Calculated properties

Within HLE17, monoclinic Au2Al2SeS3 in C2 is found to have a CBM effective mass of 0.31 mₑ.

Ti3InN2 in P63/mmc was studied in LDA (VWN), where its D(E) averaged from about 0.4 eV below to about 0.4 eV above EF equals 0.532 states/eV per atom.

tetragonal PtNiAl2 in P4/mmm was studied in AM05 (remark: doubtful: it includes the strain energy of another functional's geometry), where its ΔE (vs. Fm-3m phase) equals 18.45 meV/atom.

Within vdW-DF, tetragonal InYSn2 in P4/mmm is found to have a lowest Γ-point phonon frequency excluding acoustic modes (imaginary reported as negative) of 52.98 cm^-1.

cubic LiTiPtTl in F-43m was studied in PBEsol, where its compression modulus equals 132 GPa.

orthorhombic AlVO4 in Cmcm (using the ScVO4 cell parameters) was studied in HSE06+BSE, where its ground-state direct-exciton binding energy equals 1.558 eV, its optical gap (lowest bright exciton) equals 3.183 eV and its real part of the complex refractive index at 589 nm with excitonic effects equals 2.066.

Within SevenNet-l3i5 (machine-learned potential), tetragonal TaTiW3 in I4mm is found to have a C44 of 60.72 GPa, a Poisson's ratio (Voigt–Reuss–Hill average) of 0.384, a polycrystalline P-wave velocity of 4.535 km s⁻¹, a transverse sound velocity vt of the polycrystalline aggregate of 1.967 km s⁻¹ and a ΘD (elastic) of 260.1 K.

orthorhombic Mg3MoP4 in Pmn2_1 (+0.5% [100] uniaxial strain) was studied in HSE06, where its calculated smallest direct gap equals 1.486 eV, its strain energy equals 0.080 meV/atom and its uniaxial normal stress (compression negative) equals 0.211 GPa.

Within optB88-vdW, monoclinic In2GaAlP3Sb in Cm (+1% (001) biaxial strain) is found to have a strain energy of 1.444 meV/atom and an avg. in-plane stress (+ = tension) of 0.856 GPa.

Within r2SCAN, tetragonal BeCu2SiSe4 in I-42m is found to have a density of 5.056 g/cm^3, a mean distance to the closest neighbouring atom of 2.311 Å, a length of lattice vector a of 5.312 Å, a cell length c of 11.18 Å and a mean Si-site bond distance (CN = 4) of 2.318 Å.

Within PET-MAD-S 1.6 (machine-learned potential), monoclinic Fr2Li3I2Br3 in C2/m is found to have a V/N of 35.5 Å³/atom.

Within OFR2, Ba2SiO4 in P21/m is found to have a V/N of 17.0 Å³/atom. In experiments on Ba2SiO4 (Pnma), the volume is 15.84 Å³/atom (diffraction).

Within PBEsol, AlBr2I in Cmcm is found to have an enthalpy of formation of -0.91 eV atom⁻¹.

tetragonal MoRh in P4/mmm was studied in PET-OMAD-S (machine-learned potential), where its highest phonon frequency at q = 0 for the cell used in the calculation equals 228.1 cm^-1.

rhombohedral SrSnO3 in R-3c was studied in PBEsol, where its V/N equals 13.3 Å³/atom. Measurements on SrSnO3 (Pnma) find a volume of 13.07 Å³/atom (diffraction).

Cs2AgAuCd2Se4 in C2/m was studied in r2SCAN+D3(BJ)-ATM (remark: doubtful: it includes the strain energy of another functional's geometry), where its CsAuCdSe2–CsAgCdSe2 mixing energy (Cmme endmembers as reference) equals -2.790 meV/atom.

orthorhombic Li5NCl2 in Immm was studied in r2SCAN, where its orientation-averaged phonon thermal conductivity at 300 K equals 2.080 W/mK and its average lattice thermal conductivity of the isotopically pure crystal at 300 K equals 2.099 W/mK.

tetragonal Y3Au2In in P4/mmm (-2% (100) biaxial strain) was studied in r2SCAN, where its cell length c equals 10.94 Å, its density equals 8.997 g/cm^3, its mean distance to the closest neighbouring atom equals 3.100 Å, its shortest bond length from Au to its first coordination sphere equals 3.056 Å, its longest Au–X distance (X = first-shell neighbor) equals 3.138 Å and its ε⊥ (normal to the (100) plane) equals 2.321 %.

hexagonal LiAuSn in P6_3/mmc was studied in r2SCAN+rVV10, where its enthalpy of formation equals -0.44 eV atom⁻¹.

Within PBEsol, monoclinic Au3Co2NiO6 in C2/m (remark: not the ground state; doubtful: the cell and its end members may not have kept one structure) is found to have an AuCoO2–AuNiO2 mixing energy (R-3m endmembers as reference) of -1.405 meV/atom.

Within SevenNet-0+D3(BJ) (machine-learned potential), cubic LiZrRuP in F-43m is found to have a lowest Γ-point phonon frequency excluding acoustic modes (imaginary reported as negative) of 115.0 cm^-1.

Sr4TeSI2 in P2/m was studied in PBEsol, where its compression modulus equals 31 GPa.

L12 NbRu3 in Pm-3m (+2% uniaxial strain along [001], other dimensions held) was studied in SCAN, where its D(E) averaged from about 0.2 eV below to about 0.2 eV above EF equals 1.041 states/eV per atom, its Fermi velocity averaged over the Fermi surface equals 5.034 10⁵ m/s, its strain energy equals 6.817 meV/atom and its uniaxial normal stress (compression negative) equals 8.154 GPa.

Within r2SCAN, hexagonal CuZnAs in P6_3mc (+0.8% (11-20) biaxial strain) is found to have a V/N of 17.9 Å³/atom.